Simulation summary

Compound  Case  Functional  Remark  Result  measured
Rh(acac)3* → Rh(acac)2* + acac* on Rh(111)  acac: acetylacetonate  harmonic transition-state theory on optB88-vdW//rev-vdW-DF2  the same calculation in rev-vdW-DF2 missed its lab check on barriers; only an estimate, as no saddle converged  log10 of the forward rate constant in s⁻¹ (200 °C) 5.5; log10 of the forward rate constant in s⁻¹ (300 °C) 6.9; log10 of the forward rate constant in s⁻¹ (400 °C) 7.9; log10 of the backward rate constant in s⁻¹ (300 °C, per site at unit coverages) -2.8; log10 of the reaction probability per collision from the gas (300 °C) 0.0  -
orthorhombic platinum silicide  -  rev-vdW-DF2  -  volume 15.3 Å³/atom  volume 14.95 Å³/atom (diffraction)